Calculated properties

ordered HgS0.125Se0.125Te0.75 (space group No. 25) was studied in Stillinger-Weber (force field), where its volume equals 31.7 Å³/atom.
Cd2HgZn5S8 (space group Pm) was studied in PET-OMat-S (machine-learned potential), where its ΔHf equals -0.67 eV per atom.
Within SevenNet-l3i5 (machine-learned potential), S2 Zr1 (space group No. 62) is found to have a ΔHf of -1.42 eV per atom. When S2 Zr1 (P-3m1) is measured, the formation enthalpy is -1.956 eV/atom (298 K).
a zinc-blende MgO(110) slab (8.0 Å film) was studied in PBE (remark: doubtful: it includes the strain energy of another functional's geometry), where its surface energy σ equals 1.37 J/m^2. Experimentally, MgO (Fm-3m) has a mean surface energy of 1.2 J/m² (approximate experimental value).
a Mo1 O1 S1(100) slab (space group No. 65) (10.4 Å film) was studied in PBE, where its mean nearest-neighbor separation equals 2.071 angstrom, its extent of the slab's atomic coordinates along the surface normal equals 9.381 angstrom and its closest atom–atom distance equals 1.837 angstrom.
Within r²SCAN+D3(BJ), ordered WS1.5Se0.5 (space group No. 164) is found to have a unit-cell parameter a of 3.200 angstrom and a c-axis lattice parameter of 25.15 angstrom.
ordered Cs2.5K0.5TeH (space group No. 139) was studied in PBE+D3(BJ), where its ΔHf equals -0.72 eV per atom.
Within PBE, a neutral vacancy on the N sublattice in wurtzite AlN (36-atom cell) is found to have a highest spin moment of any atom of 0.039 Bohr magnetons.
Within r2SCAN, the (010) surface of α-SnS (space group Pnma) (8.1 Å film) is found to have an ionization potential of 5.29 eV. Measurements on SnS (Pnma) find an ionisation energy of 4.71 eV (single crystal, 300 K, XPS).
Within PBEsol, Hf1 O8 Si2 Th1 (space group No. 119) is found to have a calculated electronic band gap of 4.69 eV.
A (100)-oriented slab of Co1 Rh1 (about 8 Å thick ({0001} on the underlying hexagonal axes), with Al for the outermost Co) was studied in AM05, where its calculated electronic band gap equals 0.00 eV.
Within PBEsol, a Be substitutional on B in B1 Ba1 F2 In1 O3 (space group No. 190) (1 in 6) is found to have a cell spin magnetic moment of 0.999 Bohr magnetons and a highest spin moment of any atom of 0.100 Bohr magnetons.
Within r2SCAN, a (0001)-oriented slab of Au1 Mg3 (about 8 Å thick, with Mn for the outermost Mg) is found to have an E_vac − EF of 3.67 eV.
Within MACE-MPA-0 (machine-learned potential), Cd2 K2 O3 (space group No. 14) is found to have a ΔHf of -1.25 eV per atom.
Within HSE06@PBE, a Sb substitutional on Te (site 1 of 2) in ordered Mg0.5Cd0.5Se0.25Te0.75 (space group No. 5) (5.56% Sb) is found to have a calculated largest gap near EF of 1.156 eV, a calculated occupied-unoccupied gap of 0.695 eV, a cell spin magnetic moment of 1 Bohr magnetons and a highest spin moment of any atom of 0.192 Bohr magnetons.
A neutral vacancy on the Ta sublattice in ordered Ta0.5Nb0.5C (space group No. 156) (36-atom cell) was studied in PBE, where its average outward displacement of the defect's nearest neighbors equals 0.042 angstrom and its maximum displacement of a host atom from its unrelaxed position equals 0.079 angstrom.
Within PBEsol, a 2D sheet of Al2 H2 O3 S1 is found to have a unit-cell parameter a of 3.067 angstrom, a unit-cell edge length b of 3.631 angstrom and a thickness excluding van der Waals radii of 5.653 angstrom.
a wurtzite AlP(11-20) slab (space group No. 186) (7.8 Å film) was studied in PBE, where its calculated electronic band gap equals 1.94 eV. When bulk AlP (F-43m) is measured, the band gap is 2.5 eV (4 K, excitonic edge of the indirect gap).
Within PBEsol, Ta2Nb3Mo (space group P-3m1) is found to have a ΔHf of -0.04 eV per atom.
Within optB86b-vdW, a La3 Y1(0001) slab (space group No. 194) (6.0 Å film) is found to have a calculated electronic band gap of 0.00 eV. Experimentally, bulk La3 Y1 (hexagonal) has a band gap of 0 eV (a metal, no gap).
a B20 PtAl(001) slab (space group No. 198) (7.3 Å film) was studied in r2SCAN, where its E_vac − EF equals 4.58 eV.
Within PBE+D3(BJ), a Bi substitutional on Te (next to 3 Zr) in Sn1 Te4 Zr1 (space group No. 164) (6.25% Bi) is found to have a density of electronic states g(E) within roughly 0.4 eV on either side of the Fermi level of 0.483 states/eV per atom.
Ba2SrPbTi4O12 (space group Cm) was studied in PBEsol+U (remark: doubtful), where its electron effective mass equals 0.65 mₑ.
Within PBEsol, an ordered PbS0.25Se0.25Te0.5(010) slab (space group No. 12) (4.4 Å film) is found to have a calculated minimum direct band gap of 1.383 eV.
Within MACE-MPA-0 (machine-learned potential), an alpha-quartz SiO2(0001) slab (space group No. 152) (12.7 Å film) is found to have a surface energy σ of 2.19 J/m^2. Experimentally, SiO2 (quartz, P3121) has a mean surface energy of 0.78 J/m² (powder).
Cd1 Hg1 Te3 Zn1 (space group No. 156) was studied in Stillinger-Weber (force field), where its frequency of the lowest Γ-point optical mode (negative values denote imaginary frequencies) equals 35.11 1/cm.
Ni1 Ru1 Si2 (space group No. 123) was studied in PBEsol, where its volume equals 11.7 Å³/atom.
Within MACE-MPA-0 (machine-learned potential), an Ir6 Ru1(100) slab (space group No. 12) (8.5 Å film) is found to have a surface energy σ of 3.07 J/m^2.
A (010)-oriented slab of La1 O3 Y1 (about 8 Å thick (on the ordered crystal's own axes)) was studied in LDA, where its calculated minimum direct band gap equals 3.173 eV.
Within PBE, a tetragonal WO3(100) slab (space group No. 130) (5.3 Å film) is found to have a mean nearest-neighbor separation of 1.778 angstrom, an extent of the slab's atomic coordinates along the surface normal of 4.931 angstrom and a closest atom–atom distance of 1.721 angstrom.
Within PBE, a Co(110) slab (space group No. 225) (6.2 Å film) is found to have a mean nearest-neighbor separation of 2.384 angstrom, an extent of the slab's atomic coordinates along the surface normal of 4.735 angstrom and a closest atom–atom distance of 2.368 angstrom.
Within MACE-MPA-0 (machine-learned potential), a Hf1 O2(100) slab (space group No. 137) (5.4 Å film) is found to have a surface energy σ of 1.63 J/m^2.